Calculated properties

| Crystal | Space group | System | Theory | Remark | Result | experiment |
|---|---|---|---|---|---|---|
| CO₂Sn₂ | - | free-standing 2D crystal, biaxial in-plane strain ε = +3% | MACE-MPA-0+D3(BJ) (machine-learned potential) | - | energy relative to the unstrained cell 11.73 meV/atom; mean in-plane stress, positive in tension 2.521 N/m | - |
| HfSnS4 | P3m1 | +1.5% shear strain between [1-100] and [11-20] | LDA | - | hole mass (harmonic mean over directions) 0.664 m_e; energy relative to the unstrained cell 0.855 meV/atom; shear stress 0.842 GPa | - |
| La3TiAl2O9 | P4/mmm | - | SevenNet-l3i5 (machine-learned potential) | - | volume 11.6 Å³ per atom | - |
| GeP (germanium phosphide) | - | free-standing 2D crystal, biaxial in-plane strain ε = +0.5% | PBE0@PBE | - | ionization potential 6.36 eV | - |
| Cr3Ni2Ge | I-42d | - | PBE | - | lattice constant a 7.569 Å; lattice constant c 10.82 Å | - |
| S (sulfur) | P3₁21, no. 152 | - | PET-MAD-S 1.6+D3(BJ) (machine-learned potential) | - | volume 24.9 Å³ per atom | S (Fddd): volume 26.15 Å³/atom (293 K, diffraction) |
| C₂SiW | P3m1, no. 156 | -0.5% [112̄0] uniaxial strain | PBEsol | - | density of states within about 0.2 eV of the Fermi level 0.333 states/eV per atom | - |
| CuGaO₆Ti₂ | R3, no. 146 | [11̄00] axis strained by +1.6%, remaining dimensions unchanged | PBE | doubtful | mean electron effective mass 3.49 electron masses | - |